Calculated properties

At the r²SCAN level, MgIrGa (I4mm) shows an enthalpy of formation of -0.5 eV/atom.
At the LDA level, Li3POSe3 (Cm, no. 8) shows a calculated energy band gap of 2.0 eV.
According to optPBE-vdW, ZrSe5 (Cmcm, no. 63) (remark: doubtful) has a lowest Γ-point phonon frequency excluding acoustic modes (imaginary reported as negative) of 19.75 cm^-1.
According to PET-OMat-S (machine-learned potential), CuRh2Mg3 (Cmmm, no. 65) has an enthalpy of formation of -0.4 eV/atom.
According to r²SCAN, Ag2MgSiSe4 (I-42m, no. 121) (+3% strain along [001], no Poisson relaxation) has a lowest Γ-point phonon frequency excluding acoustic modes (imaginary reported as negative) of 42.24 cm^-1.
According to r²SCAN, Al5N2P2Sb (R3m, no. 160) (same cell size and shape as Ga5N2P2Sb) (remark: doubtful) has an average DOS within approximately ±0.2 eV of the Fermi level of 0.151 states/eV per atom.
According to OFR2, MoNb4 (I4/m, no. 87) has an average DOS within approximately ±0.2 eV of the Fermi level of 1.148 states/eV per atom.
At the HSE06+D3(BJ) level, Ta2Se (P4/nmm, no. 129) (-0.8% axial strain in the [110] direction) shows a lowest Γ-point phonon frequency excluding acoustic modes (imaginary reported as negative) of 68.48 cm^-1.
At the r²SCAN level, W3Si4 (I4/mmm, no. 139) (remark: without LO-TO splitting) shows a maximum zone-center phonon frequency (no LO-TO splitting) of 443 cm^-1.
According to r²SCAN, HgCaSrP2 (Cmc2_1, no. 36) has a calculated energy band gap of 0.8 eV.
At the HISS level, BiLiK2 (Cmcm, no. 63) shows a calculated energy band gap of 1.0 eV.
According to r²SCAN, Ga2AlB3N2P4 (Cm) (+0.75% biaxial strain in the (001) plane) has an E(ε) − E(0) of 1.337 meV per atom and an average in-plane stress (tensile positive) of 2.147 GPa.
According to PBEsol, CaSeO4 (Pmn21) has an atomic volume of 14 A^3/atom.
Experiment gives ThCl4 (I41/amd) a volume of 26.88 Å³/atom (diffraction). According to r2SCAN+SOC, beta-ThCl4 has an atomic volume of 28 A^3/atom.
According to r²SCAN, ilmenite-type NbLiO3 (R-3, no. 148) ((0001) plane strained biaxially by -0.5%) has an E(ε) − E(0) of 0.573 meV per atom and an average in-plane stress (tensile positive) of -1.672 GPa.
At the r²SCAN level, Mn3MgSTe3 (C2, no. 5) shows a hole eff. mass (directional harmonic avg.) of 0.772 m_e, a G_H of 14.59 GPa, an isotropic Young's modulus in the Voigt–Reuss–Hill (VRH) scheme of 39.22 GPa, a max. atomic spin moment m_s of 4.436 Bohr magnetons, a Poisson's ratio from the Hill-averaged bulk and shear moduli of 0.344 and a longitudinal acoustic velocity (polycrystalline average) of 3.769 km s⁻¹.
According to PET-OMat-S (machine-learned potential), AlZr5 (Cmmm, no. 65) has an enthalpy of formation of -0.2 eV/atom.
At the PBEsol level, CdPb3Se2Te2 (R3m, no. 160) shows a calculated minimum vertical band gap of 0.547 eV.
According to MACE-MPA-0 (machine-learned potential), Ti2PtPdGa2 (P-6m2) (at 12 GPa) (remark: without LO-TO splitting) has a maximum zone-center phonon frequency (no LO-TO splitting) of 259 cm^-1.
At the PET-MAD-S 1.6 (machine-learned potential) level, SnCdNa2Br6 (R3, no. 146) shows an enthalpy of formation of -1.4 eV/atom.
According to r²SCAN, AlGa4In2P7 (Imm2, no. 44) has an enthalpy of formation of -0.5 eV/atom.
According to HSE06, Al7Pd5 (I4mm, no. 107) has an average DOS within approximately ±0.4 eV of the Fermi level of 0.269 states/eV per atom.
According to optB88-vdW, Sn3Ag2Ba (P6/mmm, no. 191) (remark: doubtful) has an average DOS within approximately ±0.2 eV of the Fermi level of 0.429 states/eV per atom.
According to r²SCAN, TiWHfN3 (P-3m1, no. 164) has an atomic volume of 10 A^3/atom.